1. Ag2HgS2Se2Sn (Fmm2), (001) biaxial strain, ε = +2.4%: DFT-HSE06 volume 26.9 Å³/atom
2. Mg3SnSe4 (P4/mmm), on the lattice of Mg3SnS4: DFT-r2SCAN mean distance to the nearest neighbour 2.618 Å, mean distance from the Se site to its 6 nearest neighbours 2.700 Å
3. delafossite AgInO2 (R-3m), -2.4% uniaxial strain along [1-100]: DFT-r2SCAN volume 14.6 Å³/atom; vs measured: unstrained AgInO2 (R-3m): volume 14.63 Å³/atom (diffraction)
4. AlCNb3 (Pm-3m): PET-OMat-S (machine-learned potential) (remark: without LO-TO splitting) top optical phonon 650 cm-1
5. magnetite (ferrosoferric oxide) (Fd-3m), -1.5% uniaxial strain parallel to [001]: DFT-r2SCAN volume 10.7 Å³/atom; vs measured: unstrained Fe3O4 (Fd-3m): volume 10.57 Å³/atom (diffraction)
6. PtRu (P4/mmm), +6.75% shear, axes [100] and [001]: vdW-DF-cx (remark: without LO-TO splitting) top optical phonon 235 cm-1
7. Al4Hf6NbTa (C2/m): DFT-r2SCAN calculated band gap 0.00 eV
8. Cu6In2N (Fm-3m): HSEsol calculated band gap 0.00 eV
9. AlAs4GaIn4P2 (Cm), (001) biaxial strain, ε = -1.5%: DFT-HSE06 longest distance from As to its first shell of neighbours 2.626 Å, strain normal to the (001) plane 0.838 %
10. LiIrBi2O6 (R3): MACE-MPA-0 (machine-learned potential) volume 13.3 Å³/atom
11. CoFe7N2 (I4/mmm): DFT-HSE06 density of states within about 0.2 eV of the Fermi level 0.205 states/eV per atom, spin polarisation near the Fermi level -62.06 %, largest spin moment on one atom 3.192 μB
12. ordered Mg0.25Zn0.75Te (P-43m), +3% biaxial strain in (110), no Poisson relaxation: DFT-r2SCAN energy relative to the unstrained cell 17.07 meV/atom, mean in-plane stress, positive in tension 2.859 GPa